DFT results

[PBEsol] In3NAsSb (Cm, monoclinic): lattice constant a = 7.055 angstrom, unit-cell edge length b = 4.097 angstrom, c = 10.54 angstrom, calculated density = 6.055 g/cc, mean nearest-neighbour (NN) spacing = 2.434 angstrom, mean bond length at the As site for 4-fold coordination = 2.582 angstrom
[r2SCAN] RbZn2BO3Cl2 (R32, rhombohedral): lattice constant a = 4.972 angstrom, c = 27.38 angstrom [lab value: a = 4.961, c = 27.221 Å (single crystal, 293 K, single-crystal X-ray diffraction)]
[r2SCAN] Ti3TaIn2C2 (P3m1, trigonal): lattice constant a = 3.125 angstrom, c = 14.27 angstrom, calculated density = 7.957 g/cc, mean nearest-neighbour (NN) spacing = 2.351 angstrom, shortest interatomic distance = 2.117 angstrom
[HSE06] RbBeI3 (C2/m, monoclinic), selenium incorporated on the iodine sublattice (Se_I) (3-fold site), 1/18 substitution: lattice constant a = 13.18 angstrom, unit-cell edge length b = 10.19 angstrom, c = 6.145 angstrom, average distance from the dopant site to its 2 nearest neighbors = 2.199 angstrom, change in cell volume per atom = -0.840 %
[r2SCAN] elemental ruthenium (Ru) (R-3m, rhombohedral): lattice constant a = 2.699 angstrom, c = 19.30 angstrom
[r2SCAN] YVO4 (I41/amd), Nb substituting for Y, 1 in 6: lattice constant a = 7.058 angstrom, c = 6.252 angstrom, average distance from the dopant site to its 8 nearest neighbors = 2.199 angstrom, change in cell volume per atom = -2.707 %
[PBEsol] PdNi2 (Immm, orthorhombic): lattice constant a = 2.609 angstrom, unit-cell edge length b = 3.518 angstrom, c = 7.776 angstrom, calculated density = 10.41 g/cc, mean nearest-neighbour (NN) spacing = 2.512 angstrom, shortest interatomic distance = 2.497 angstrom
[r2SCAN] pyrite-type palladium dinitride (Pa-3, cubic): lattice constant a = 5.015 angstrom, calculated density = 7.081 g/cc, mean nearest-neighbour (NN) spacing = 1.555 angstrom, average distance from N to the nearest atom = 1.227 angstrom
[r2SCAN] CaZn4Ge3 (P4/mmm), Al substituting for Ge (5-fold site), 1 in 12: lattice constant a = 4.282 angstrom, c = 8.127 angstrom, average distance from the dopant site to its 5 nearest neighbors = 2.491 angstrom, change in cell volume per atom = 0.055 %
[PBEsol] SrNa2S2 (P-3m1, trigonal): lattice constant a = 4.407 angstrom, c = 7.186 angstrom, calculated density = 2.716 g/cc, mean nearest-neighbour (NN) spacing = 2.798 angstrom, mean bond length at the S site for 7-fold coordination = 2.884 angstrom
[r2SCAN+D3(BJ)] Nb2W2S3Se5 (Pm), P substituting for Se (site 1 of 5), 1 in 10: lattice constant a = 5.784 angstrom, unit-cell edge length b = 3.337 angstrom, c = 12.59 angstrom, average distance from the dopant site to its 3 nearest neighbors = 2.419 angstrom, change in cell volume per atom = -0.684 %
[PBEsol] L21 MnCo2Al, iridium incorporated on the cobalt sublattice (Ir_Co), 1/16 substitution: lattice constant a = 5.652 angstrom, average distance from the dopant site to its 8 nearest neighbors = 2.508 angstrom, change in cell volume per atom = 1.480 %
[r2SCAN] AuSnSb (P213, cubic), sulfur incorporated on the antimony sublattice (S_Sb), 1/8 substitution: lattice constant a = 6.663 angstrom, average distance from the dopant site to its 4 nearest neighbors = 2.697 angstrom, change in cell volume per atom = -1.137 %
[r2SCAN] InAl5As3Sb3 (P3m1, trigonal): lattice constant a = 4.245 angstrom, c = 20.82 angstrom
[r2SCAN] LiNbO3-type magnesium titanium trioxide (R3c, rhombohedral), scandium incorporated on the titanium sublattice (Sc_Ti), 1/8 substitution: lattice constant a = 5.090 angstrom, c = 13.82 angstrom, average distance from the dopant site to its 3 nearest neighbors = 2.033 angstrom, change in cell volume per atom = 1.376 %
[r2SCAN] CsLi2Sb (Pmmn, orthorhombic): lattice constant a = 4.816 angstrom, unit-cell edge length b = 7.545 angstrom, c = 7.060 angstrom
[r2SCAN] ScCu5 (F-43m, cubic), titanium incorporated on the scandium sublattice (Ti_Sc), 1/4 substitution: lattice constant a = 6.784 angstrom, average distance from the dopant site to its 16 nearest neighbors = 2.808 angstrom, change in cell volume per atom = -1.303 %
[PBEsol] CoGaGe (P4/nmm, tetragonal), manganese incorporated on the cobalt sublattice (Mn_Co), 1/8 substitution: lattice constant a = 3.912 angstrom, c = 5.477 angstrom, average distance from the dopant site to its 12 nearest neighbors = 2.573 angstrom, change in cell volume per atom = -0.015 %
[r2SCAN] In2Al2AsSb3 (Pm, monoclinic), gallium incorporated on the indium sublattice (Ga_In) (next to 4 Sb), 1/8 substitution: lattice constant a = 7.186 angstrom, unit-cell edge length b = 4.371 angstrom, c = 7.614 angstrom, average distance from the dopant site to its 4 nearest neighbors = 2.638 angstrom, change in cell volume per atom = -1.245 %
[r2SCAN] BaSn2Ge2 (I4/mmm), Cs substituting for Ba, 1 in 5: lattice constant a = 5.009 angstrom, c = 11.53 angstrom, average distance from the dopant site to its 16 nearest neighbors = 3.841 angstrom, change in cell volume per atom = 1.078 %
[r2SCAN] barium zirconium oxide (BaZrO3) (I4/mcm, tetragonal), yttrium incorporated on the barium sublattice (Y_Ba), 1/8 substitution: lattice constant a = 5.919 angstrom, c = 8.424 angstrom, change in cell volume per atom = -0.740 %
[r2SCAN] InGaAs2 (C222, orthorhombic): lattice constant a = 5.907 angstrom, unit-cell edge length b = 17.56 angstrom, c = 5.891 angstrom
[r2SCAN] Hf2TiC3 (P-3m1, trigonal): lattice constant a = 3.218 angstrom, c = 15.69 angstrom
[r2SCAN] TlHgAsS3 (Cmce, orthorhombic), cadmium incorporated on the thallium sublattice (Cd_Tl), doped with 25% cadmium: lattice constant a = 8.338 angstrom, unit-cell edge length b = 8.949 angstrom, average distance from the dopant site to its 9 nearest neighbors = 3.279 angstrom, change in cell volume per atom = -1.507 %
[r2SCAN] LaThPt4Si4 (C2/m, monoclinic), gallium incorporated on the silicon sublattice (Ga_Si) (site 2 of 2), 1/12 substitution: lattice constant a = 5.961 angstrom, unit-cell edge length b = 9.875 angstrom, c = 6.234 angstrom, average distance from the dopant site to its 5 nearest neighbors = 2.649 angstrom, change in cell volume per atom = 1.175 %
[HSE06] titanium orthosilicate (TiSiO4) (P-421m, tetragonal): lattice constant a = 4.362 angstrom, c = 5.667 angstrom
[r2SCAN] Nb12MoAl3 (Pmmm), Ga substituting for Al (site 1 of 2), 1 in 6: lattice constant a = 5.171 angstrom, unit-cell edge length b = 5.217 angstrom, c = 10.34 angstrom, average distance from the dopant site to its 12 nearest neighbors = 2.895 angstrom, change in cell volume per atom = -0.155 %
[PBEsol] LaMn6Sn4Ge2 (P6/mmm, hexagonal): lattice constant a = 5.320 angstrom, c = 8.663 angstrom, calculated density = 8.514 g/cc, mean nearest-neighbour (NN) spacing = 2.649 angstrom, shortest interatomic distance = 2.549 angstrom
[r2SCAN] La5P4S (C2/m, monoclinic), boron incorporated on the phosphorus sublattice (B_P) (site 1 of 2), 1/12 substitution: lattice constant a = 7.372 angstrom, unit-cell edge length b = 21.30 angstrom, c = 4.261 angstrom, average distance from the dopant site to its 6 nearest neighbors = 2.923 angstrom, change in cell volume per atom = -0.614 %
[r2SCAN] Mg2ZnWO6 (R3, rhombohedral), gallium incorporated on the magnesium sublattice (Ga_Mg) (site 2 of 2), 1/8 substitution: lattice constant a = 5.147 angstrom, c = 13.80 angstrom, average distance from the dopant site to its 6 nearest neighbors = 2.023 angstrom, change in cell volume per atom = -0.744 %
[r2SCAN] CoMoAs2 (P63/mmc): lattice constant a = 3.443 angstrom, c = 11.54 angstrom, calculated density = 8.538 g/cc, mean nearest-neighbour (NN) spacing = 2.408 angstrom, shortest interatomic distance = 2.356 angstrom
[r2SCAN] NbRh5 (Cmmm, orthorhombic): lattice constant a = 3.850 angstrom, unit-cell edge length b = 11.51 angstrom, c = 3.862 angstrom, calculated density = 11.79 g/cc, mean nearest-neighbour (NN) spacing = 2.689 angstrom, shortest interatomic distance = 2.686 angstrom